First-principles data

HSE06 run on Al3GaSb2Bi2 (Fmm2, no. 42), -3% uniaxial strain along [010], other dimensions held (remark: without LO-TO splitting) finished: highest optical phonon frequency at Γ = 335 1/cm
WC run on Hf3Fe2Ni (P4/mmm, no. 123), +3% uniaxial strain along [100] finished: electronic density of states near the Fermi level (within about 0.2 eV) = 0.891 states/eV per atom, uniaxial stress (tension positive) = 5.695 GPa
r2SCAN+rVV10 run on ScInAlN3 (P3m1), +2% biaxial strain in the (0001) plane finished: atomic volume = 11.1 Å^3/atom
SevenNet-l3i5 (machine-learned potential) run on Pb5S3Se2 (R-3m), -4.5% uniaxial strain along [0001] finished: atomic volume = 27.9 Å^3/atom
HISS+SOC run on K2ThSnS4 (P2/m) finished: conduction-band effective mass = 0.74 m_0
PBEsol run on Ca2Rh3 (Immm, no. 71) finished: lowest zone-center optical phonon frequency (negative if imaginary) = 79.23 1/cm
r2SCAN run on ZnAl4As4Se (R3m, no. 160) finished: calculated direct gap Eg,dir = 2.141 eV
PBEsol run on MgNb2Rh3 (P4/mmm) (remark: without LO-TO splitting) finished: highest optical phonon frequency at Γ = 298 1/cm
PBEsol run on In3GaAlP5 (Cm, no. 8), at 2 GPa (remark: without LO-TO splitting) finished: highest optical phonon frequency at Γ = 435 1/cm
r2SCAN+rVV10 run on ZrHf2S2Se4 (P-3m1, no. 164) finished: lowest zone-center optical phonon frequency (negative if imaginary) = 19.25 1/cm
optPBE-vdW run on zinc-blende GaAs (F-43m), +6.75% shear strain between [001] and [110] (remark: without LO-TO splitting) finished: highest optical phonon frequency at Γ = 259 1/cm [experiment: unstrained GaAs (F-43m): highest zone-centre phonon = 268.2 cm⁻¹ (far-infrared ellipsometry)]
PBEsol run on Mg2B (R-3m) finished: phonon-limited basal-plane resistivity at room temperature = 5.779 μΩ-cm, phonon-induced electrical resistivity in the c direction at room temperature = 10.18 μΩ-cm, λep = 0.300, mean free path of electrons at room temperature = 19.44 nm